PBE0@PBE predicts that SiO2 (space group P6222) (+1% uniaxial strain along [0001], other dimensions held) has a theoretical band gap of 8.08 eV. When unstrained SiO2 (quartz, P3121) is measured, the band gap is 9.0 eV (approximate).

DFT (r2SCAN) predicts that Al3PAs2 (space group P3m1) has a volume per atom of 22.1 A^3/atom.

DFT (PBEsol) predicts that tetragonal zirconium oxysulfide (uniaxially strained by -3% along [110]) has a volume per atom of 13.2 A^3/atom. When unstrained ZrOS (P213) is measured, the volume is 15.40 Å³/atom (diffraction).

DFT (PBE) predicts that CoAg2Al (space group P3m1) (↑↓↑↓ spin stacking of (10-10) planes) has a net magnetization of 0.00 μ_B/atom.

DFT (PBEsol) predicts that trigonal lithium hexafluorozirconate (+1% biaxial strain in (0001), no Poisson relaxation) has a mean nearest-neighbor separation of 2.025 Å.

DFT (PBEsol) predicts that Mg3CTe (space group Pm-3m) (biaxially strained by +2.4% in the (001) plane) (remark: without LO-TO splitting) has a highest-frequency Γ mode without LO–TO splitting of 566 1/cm.

DFT (PBE) gives InVC2 (space group P3m1) (-2% uniaxial strain along [0001]) an average Poisson strain of 0.471 %.

DFT (PBE) gives CsInCl4 (space group P4_2/nmc) (4 GPa) an effective mass of electrons of 0.49 mₑ.